Computed values

Ba31O30(OH)Cl (space group I4mm, tetragonal) / r2SCAN / atomic volume: 21.5 Å^3/atom
radium carbonate (RaCO3) (space group Pnma, orthorhombic) / r²SCAN+rVV10 / atomic volume: 16.2 Å^3/atom
MgAl2GeP4 (space group Pc) / r2SCAN / atomic volume: 21.3 Å^3/atom
Ag8NbP7N16 (space group C2, monoclinic) / r²SCANh / atomic volume: 11.5 Å^3/atom
SiC (space group P-3m1) / r2SCAN / atomic volume: 10.6 Å^3/atom; vs observed: SiC (R3m): volume 10.35 Å³/atom (diffraction)
Zr11Ge5O32 (space group P-4, tetragonal) / PBEsol / atomic volume: 10.8 Å^3/atom
Mg6O5(O2) (space group P-3m1) / r2SCAN / atomic volume: 9.4 Å^3/atom
IrPt2 (space group P-3m1, trigonal), treated as non-magnetic / r2SCAN / atomic volume: 14.9 Å^3/atom
PZT 50/50 (Pb2ZrTiO6) (space group P4mm, tetragonal) / HSE06 / atomic volume: 13.8 Å^3/atom
Li7Zn8N8 (space group F-43m, cubic) / r2SCAN / atomic volume: 9.8 Å^3/atom
CsAg2S2 (space group I4/mmm, tetragonal) / r2SCAN / atomic volume: 25.8 Å^3/atom
MgRu3Os3Al2Si7 (space group P-1, triclinic) / r²SCAN+rVV10 / atomic volume: 14.0 Å^3/atom
ScGaS3 (space group Pnma, orthorhombic) / r²SCAN+rVV10 / atomic volume: 22.6 Å^3/atom
Si31C (space group I-43m) / r2SCAN / atomic volume: 19.4 Å^3/atom
Sc2CSe (space group P6_3/mmc, hexagonal) / r2SCAN / atomic volume: 16.4 Å^3/atom
CaSn2O4 (space group Imma, orthorhombic) / r2SCAN / atomic volume: 15.4 Å^3/atom
CaPbMgWO6 (space group Pc, monoclinic) / r²SCAN+rVV10 / atomic volume: 12.1 Å^3/atom
Ga2Ti2O7 (space group P2_1/c, monoclinic) / HSE06 / atomic volume: 12.7 Å^3/atom
WMo2Ni3Pd3 (space group Pbcm, orthorhombic) / r2SCAN / atomic volume: 13.5 Å^3/atom
Ba2O (space group P-3m1) / r2SCAN / atomic volume: 32.8 Å^3/atom
Mn2Ta3S6 (space group C222_1, orthorhombic) / r²SCAN+rVV10 / atomic volume: 16.7 Å^3/atom
La2Zr2O5SeS (space group Cmcm, orthorhombic) / r2SCAN / atomic volume: 18.4 Å^3/atom
Sc2GeO5 (space group C2/c) / HSE06 / atomic volume: 12.7 Å^3/atom; vs observed: volume 12.69 Å³/atom (diffraction)
BaNbO3 (space group P23) / r2SCAN / atomic volume: 15.3 Å^3/atom; vs observed: BaNbO3 (Pm-3m): volume 13.18 Å³/atom (diffraction)
Sc2Nb2C3 (space group R-3m, rhombohedral) / r2SCAN / atomic volume: 13.6 Å^3/atom
tin(II) telluride (SnTe) (space group P6_3/mmc, hexagonal) / r²SCAN+rVV10 / atomic volume: 32.0 Å^3/atom; vs observed: SnTe (Fm-3m): volume 31.55 Å³/atom (diffraction)
Th2Tc3CoSi4 (space group Ccce) / r2SCAN / atomic volume: 17.2 Å^3/atom
Ag6Al5Si6BO24 (space group P1, triclinic) / HSE06 / atomic volume: 12.8 Å^3/atom
TmMoO4Cl (space group C2/m, monoclinic) / r2SCAN / atomic volume: 16.6 Å^3/atom
Li4Zn3S5 (space group I-4m2, tetragonal) / r2SCAN / atomic volume: 17.3 Å^3/atom
Tl2Ga2Se3S (space group Fmm2, orthorhombic) / r2SCAN / atomic volume: 26.1 Å^3/atom
CdIn3O5F (space group I2_12_12_1, orthorhombic) / r²SCAN+rVV10 / atomic volume: 13.4 Å^3/atom